When Cu2 Ge1 S3 (Cc) is measured, the formation enthalpy is -213.7 kJ/mol (298 K, EMF with Cu4RbCl3I2 solid electrolyte).
Task: estimate the PET-OMAD-S (machine-learned potential) result for Cu2 Ge1 S3 [Imm2].
Answer: formation energy -0.37 eV/atom

Task: estimate the PET-OMat-S (machine-learned potential) result for Ba1 H1 Mg1 Sb1 [P4/nmm].
Answer: formation energy -0.71 eV/atom

Task: estimate the DFT (PBEsol) result for Ag1 Cd1 La1 P2 [P3m1].
Answer: formation energy -0.72 eV/atom

Task: estimate the PET-OMAD-S (machine-learned potential) result for SrCaAg2P2 [P-3m1].
Answer: formation energy -0.79 eV/atom

Task: estimate the MS2 result for Sc2AsS [R-3m] (remark: doubtful: it includes the strain energy of another functional's geometry).
Answer: formation energy -1.75 eV/atom

Task: estimate the PET-OMat-S (machine-learned potential) result for In2 Mg4 Pt3 Rh3 [P4/mmm] (m/n superlattice, m = 1, n = 1).
Answer: formation energy -0.61 eV/atom

Q: What does DFT (PBEsol) give for As1 Bi1 In1 P1 [R3m] (m/n superlattice, m = 1, n = 1)?
A: The formation energy is 0.07 eV/atom.

Experimentally, Mo3Si (Pm-3n) has a formation enthalpy of -27.82 kcal/mol (298 K).
Q: What does DFT (PBEsol) give for A15 Mo3Si [Pm-3n]?
A: The formation energy is -0.37 eV/atom.

Task: estimate the DFT (PBEsol) result for Fe1 Ni2 Ta1 [P4/mmm].
Answer: formation energy -0.27 eV/atom

Q: What does WC give for SnMoO4 [I41md] (remark: doubtful: it includes the strain energy of another functional's geometry)?
A: The formation energy is -1.73 eV/atom.

Task: estimate the r2SCAN meta-GGA result for Cr2 P1 [Fm-3m] (remark: doubtful).
Answer: formation energy -0.14 eV/atom

Task: estimate the rSCAN result for ordered Hf0.5Zr0.5TiGe [P4mm] (m/n superlattice, m = 1, n = 1) (remark: doubtful: it includes the strain energy of another functional's geometry).
Answer: formation energy -0.78 eV/atom

Q: What does r2SCAN meta-GGA give for ScFeSiSe [C2/m] (2 + 2 superlattice)?
A: The formation energy is -0.73 eV/atom.

Q: What does HSE06 hybrid DFT give for Au1 Cu1 In2 Pd6 [C2] (m/n superlattice, m = 1, n = 1)?
A: The formation energy is -0.50 eV/atom.

Q: What does r2SCAN meta-GGA give for ordered TaMo1.5W1.5 [Pmmm] (m/n superlattice, m = 1, n = 1)?
A: The formation energy is -0.11 eV/atom.

Experimentally, Cr3 Si1 (Pm-3n) has a formation enthalpy of -30 kcal/mol, or -0.325 eV/atom (298 K).
Task: estimate the PET-OMat-S (machine-learned potential) result for Cr3 Si1 [Pm-3n].
Answer: formation energy -0.34 eV/atom

Task: estimate the r²SCAN-L result for Co2 Mo1 Nb1 Ru2 [P-6m2] (m/n superlattice, m = 1, n = 1) (remark: doubtful: it includes the strain energy of another functional's geometry).
Answer: formation energy -0.09 eV/atom

Q: What does MS-B86bl give for Co2 Ir2 Rh1 [P4/m] (m/n superlattice, m = 1, n = 1) (remark: doubtful: it includes the strain energy of another functional's geometry)?
A: The formation energy is 0.06 eV/atom.

Q: What does DFT-LDA give for Ge2 Y1 [I4_1/amd] (remark: doubtful: it includes the strain energy of another functional's geometry)?
A: The formation energy is -0.60 eV/atom.

Experimentally, S2 Sn1 (P-3m1) has a formation enthalpy of -167.4 kJ/mol (298 K).
Q: What does r2SCAN meta-GGA give for S2 Sn1 [I-42d]?
A: The formation energy is -0.42 eV/atom.

Q: What does AM05 give for Ag2PbS3 [Cmc21] (remark: doubtful: it includes the strain energy of another functional's geometry)?
A: The formation energy is -0.03 eV/atom.

Q: What does AM05 give for ordered RbCuS0.5Se0.5 [Amm2] (remark: doubtful: it includes the strain energy of another functional's geometry)?
A: The formation energy is -0.67 eV/atom.

Q: What does DFT-LDA give for Br1 Ca1 Se1 Tl1 [R3m] (remark: doubtful: it includes the strain energy of another functional's geometry)?
A: The formation energy is -1.61 eV/atom.

Q: What does DFT (PBEsol) give for Ca2 Co3 Pb1 [R-3m]?
A: The formation energy is 0.13 eV/atom.

Task: estimate the PET-OMat-S (machine-learned potential) result for Br3 Cs2 I3 Mo1 [P3m1] (m/n superlattice, m = 1, n = 1).
Answer: formation energy -1.11 eV/atom

Q: What does DFT (PBEsol) give for Ag1 Cu2 Pt1 [P2/c] (m/n superlattice, m = 4, n = 4)?
A: The formation energy is -0.01 eV/atom.

Task: estimate the r2SCAN meta-GGA result for Cu1 Ge1 Ni1 Sr1 [P6_3mc].
Answer: formation energy -0.36 eV/atom

Q: What does DFT (PBEsol) give for TiAlRu [Pmmm] (1 + 1 superlattice)?
A: The formation energy is -0.52 eV/atom.

Q: What does LAK give for Pb1 Pd6 Sn1 [Fm-3m] (m/n superlattice, m = 1, n = 1) (remark: doubtful: it includes the strain energy of another functional's geometry)?
A: The formation energy is -0.30 eV/atom.

Task: estimate the PET-MAD-S 1.6 (machine-learned potential) result for Au1 Li1 Pd1 [Imma] (m/n superlattice, m = 1, n = 1).
Answer: formation energy -0.33 eV/atom

Q: What does HSE06+D3(BJ) give for ordered Ta0.5Nb0.5S2 [P-3m1] (m/n superlattice, m = 1, n = 1)?
A: The formation energy is -1.24 eV/atom.

Task: estimate the r2SCAN meta-GGA result for Co2 Fe2 Ir1 Ni1 [P2] (m/n superlattice, m = 1, n = 1) (remark: doubtful: it includes the strain energy of another functional's geometry).
Answer: formation energy -0.01 eV/atom